Computed values

| Crystal | Space group | Case | measured | Functional | Result |
|---|---|---|---|---|---|
| C20H20F6O4PS12 | P-1 | uniaxially strained by +1.5% along [010], zero transverse strain | - | r2SCAN+D4 | computed band gap 0.00 eV |
| SnGa2MgN4 | Pmm2 | - | - | r2SCAN meta-GGA | electron effective mass 0.15 electron masses |
| Cu3Se2 | R32 | under 8 GPa | Cu3Se2 (P-421m) at ambient pressure: volume 17.56 Å³/atom (diffraction) | HISS | volume 15.6 Å³ per atom |
| monoclinic NbAlO4 | C2/m | - | - | PET-MAD-S 1.6+D3(BJ) (machine-learned potential) | volume 11.7 Å³ per atom |
| Ni4Co3Mn3 | P3m1 | - | - | MACE-MPA-0 (machine-learned potential) | formation energy 0.01 eV per atom |
| C4H3P3 | Pc | - | - | r2SCAN+D4 | hole mass (harmonic mean over directions) 2.025 m_e |
| ZnCd5MgTe7 | R3m | uniaxially strained by +1% along [11-20] | - | r2SCAN meta-GGA | computed band gap 1.23 eV |
| C6H7N3OS | P21/c | - | volume 9.96 Å³/atom (294 K, diffraction) | HSE06+D3 | volume 10.6 Å³ per atom |